First-principles data

[PBE] As4P3Br3, nanosheet, uniaxial strain εxx = -1.2%, x ∥ shortest lattice vector: cell length a = 3.605 Å, b lattice parameter = 24.74 Å, mean distance to the closest neighbouring atom = 2.504 Å, thickness excluding van der Waals radii = 4.287 Å, smallest first-neighbour distance of bromine = 2.657 Å, maximum distance from Br to its first-shell neighbors = 2.815 Å
[MS2] trigonal dititanium nitride (No. 164) (remark: doubtful: it includes the strain energy of another functional's geometry): ΔHf = -1.34 eV/atom; vs lab value: Ti2N (P42/mnm): formation enthalpy -397.4 kJ/mol (handbook value quoted as experimental)
[r2SCAN] tetragonal scandium orthoniobate (No. 115): density ρ = 5.275 g/cm³, mean distance to the closest neighbouring atom = 2.010 Å, cell length a = 3.495 Å, c-axis length = 5.201 Å, avg. NN distance at the Sc site (4 neighbors) = 2.050 Å
[LDA] trigonal Ti2Te3 (No. 163), -0.8% [0001] uniaxial strain: mean density of states in a window of roughly ±0.4 eV centred on EF = 0.809 states/eV per atom
[PBEsol] cubic BAs (F-43m): static dielectric constant κ = 10.0
[PBE] Li2SbNbO6 (Amm2) (remark: doubtful): conduction-band effective mass = 0.83 m0
[SevenNet-0+D3(BJ) (machine-learned potential)] trigonal Al4TeSe2S (No. 156): bulk modulus = 31 GPa
[PBEsol] tetragonal Fe2RhCo (No. 123), applied [100]–[001] shear of +1.12%: mean density of states in a window of roughly ±0.2 eV centred on EF = 0.811 states/eV per atom, Fermi velocity averaged over the Fermi surface = 2.931 10⁵ m/s, spin polarization near EF = -63.70 %, largest atomic spin magnetic moment = 2.904 μ_B, energy relative to the unstrained structure = 0.667 meV/atom, τ_shear = 1.504 GPa